Simulation summary

| Crystal | Symmetry | System | Functional | Remark | Mean atomic volume [Å³ per atom] | measured |
|---|---|---|---|---|---|---|
| Y5Ge3 | P63/mcm | at 3 GPa | DFT-PBEsol | - | 23 | - |
| CsLiTeBr₄Cl₂ | C2 | at a pressure of 8 GPa | DFT-HSE06 | - | 25 | - |
| Mn₂Fe₅Zn | I4/mmm | - | DFT-r2SCAN | doubtful: it relaxed to a cell whose proportions differ from the given one's by over 8% | 13 | - |
| La₆GeAs₂ | Amm2 | - | DFT-r2SCAN | - | 29 | - |
| MgCd₃O₄ | Pmmm | (001)-plane biaxial strain: -1.5% | DFT-PBEsol | - | 12 | - |
| RuCu₂Al₃ | P3̄m1 | - | DFT-PBEsol | - | 13 | - |
| FeCo₃Si₂ | C2/m | at a pressure of 7.5 GPa | MACE-MPA-0 (machine-learned potential) | doubtful | 11 | - |
| Zr3NiGe2Si2 | Pmm2 | - | DFT-PBEsol | - | 17 | - |
| Ti₂VPtN | P4/mmm | (110)-plane biaxial strain: -1.5% | rVV10 | - | 13 | - |
| InAl₂P₂As | P3m1 | - | DFT-r2SCAN | - | 23 | - |
| Pb₃In₂O₆ | I4/mmm | - | TM | - | 16 | - |
| wurtzite-derived Mg₂PN₃ | - | +2.4% uniaxial deformation along [010] | PET-OMAD-S (machine-learned potential) | - | 11 | unstrained Mg2PN3 (Cmc21): volume = 10.87 Å³/atom (diffraction) |
| Li₂SnGeS₄ | Cm | (100)-plane biaxial strain: -1% | PET-OMat-S (machine-learned potential) | - | 22 | - |
| TiNi₂Zn₃ | P4/mmm | - | DFT-PBEsol | - | 13 | - |
| W₃Mo₄ | Fmm2 | - | MACE-MPA-0 (machine-learned potential) | - | 16 | - |
| BaTmFe₄O₇ | P1 | - | PBE+U | - | 14 | - |
| BiTeS | C2/m | -2% biaxial strain in the (001) plane | PET-OMAD-S (machine-learned potential) | - | 29 | - |
| InGeP | P3m1 | (0001)-plane biaxial strain: +0.75% | SG4 | - | 25 | - |
| Pd₆Cu | R3̄ | - | r2SCAN+SOC | - | 14 | - |
| Mg₄SSe₃ | Amm2 | - | DFT-PBEsol | - | 25 | - |
| Pt₂CoAl₂ | I4/mmm | - | DFT-r2SCAN | - | 14 | - |
| CsCuSe | P6₃/mmc | - | PET-MAD-S 1.6 (machine-learned potential) | - | 29 | - |
| C₈H₆Te₂ | P2₁/c | at a pressure of 1 GPa | HSE06+D3 | - | 13 | - |
| CrFeB4 | P6/mmm | - | DFT-PBEsol | - | 7 | - |